First-principles data

MoRu3Al2 in P4/mmm by HSE06 → ΔE_f -0.62 eV per atom
SnPb₃S₃Se in Pmmm by mBEEF → ΔE_f -0.48 eV per atom
EuMg₂Au in Cmcm by HSE06 → ΔE_f -0.49 eV per atom
Hg₂SeTe in I4̄2d by PET-OMat-S+D3(BJ) (machine-learned potential) → ΔE_f -0.12 eV per atom
YPd₆Ga in P4/mmm by r²SCAN → ΔE_f -0.68 eV per atom
VFe₄ in I4/mmm by TM (remark: doubtful) → ΔE_f -0.08 eV per atom
CsRb₂K₂H₅ in C2/m by SevenNet-l3i5 (machine-learned potential) → ΔE_f -0.18 eV per atom
Mg3Zn4Te7 in R3m by SevenNet-l3i5 (machine-learned potential) → ΔE_f -0.64 eV per atom
Ti₄Al in I4/m by r2SCAN-L → ΔE_f -0.19 eV per atom
Y2ZnC in P63/mmc by PET-OMat-S (machine-learned potential) → ΔE_f -0.28 eV per atom
La₂Al₃Si in Pmm2 by GGA-PBEsol → ΔE_f -0.57 eV per atom
Sr₄Ir₄TlCdSi₂ in I4mm by vdW-DF3-opt1 → ΔE_f -0.47 eV per atom
AgScS₂ in P4̄m2 by r²SCAN → ΔE_f -1.31 eV per atom
Hg₂Zn₃S₃Te₂ in Cm by r²SCAN → ΔE_f -0.54 eV per atom
Li₂BaSnTe₂Se₂ in Fmm2 by PBEsol+SOC (remark: doubtful: it includes the strain energy of another functional's geometry) → ΔE_f -1.02 eV per atom
In₂CS in I4̄2d by r²SCAN → ΔE_f -0.03 eV per atom
GaSnSb in P3̄m1 by LDA → ΔE_f -0.03 eV per atom
Sr₂AlO₄ in I4/mmm by LAK → ΔE_f -2.94 eV per atom
SrMoO₄ in C2/c by r²SCAN → ΔE_f -2.70 eV per atom; vs lab value: SrMoO4 (I41/a): formation enthalpy -1548 kJ/mol (powder, 298.15 K, solution calorimetry)
Ti3VNiZn in Imm2 by HSE06 (remark: doubtful: it relaxed to a cell whose proportions differ from the given one's by over 8%) → ΔE_f -0.13 eV per atom
Ba2CN2Br2 in C2/m by PET-MAD-S 1.6+D3(BJ) (machine-learned potential) → ΔE_f -1.81 eV per atom
Al4PAs3 in Pmm2 by GGA-PBEsol → ΔE_f -0.47 eV per atom
Cu₅Al in F4̄3m by WC → ΔE_f 0.01 eV per atom
InGa3N3Sb in Pm by r²SCAN → ΔE_f -0.05 eV per atom